Benchmark for Li2CuP (P63/mmc)

Lattice constant a. Calculations give 3.973 Å with DFT-PBEsol and 3.997 Å with DFT-r2SCAN. Measurements give 4.048 Å (150 K, diffraction).

Lattice constant c. Calculations give 7.728 Å with DFT-r2SCAN and 7.69 Å with DFT-PBEsol. Experiment gives 7.709 Å (150 K, diffraction).

Volume. Calculations give 13.37 Å³/atom with DFT-r2SCAN, 13.7 Å³/atom with optB88-vdW, 12.54 Å³/atom with DFT (LDA), 13.2 Å³/atom with HSEsol, 13.23 Å³/atom with r²SCAN+rVV10, 13.14 Å³/atom with DFT-PBEsol, 13.51 Å³/atom with DFT-HSE06, 13.12 Å³/atom with PET-OMAD-S (machine-learned potential), 13.4 Å³/atom with optB86b-vdW, 13.42 Å³/atom with rev-vdW-DF2 and 13.57 Å³/atom with DFT-PBE. In the lab it is 13.67 Å³/atom (150 K, diffraction).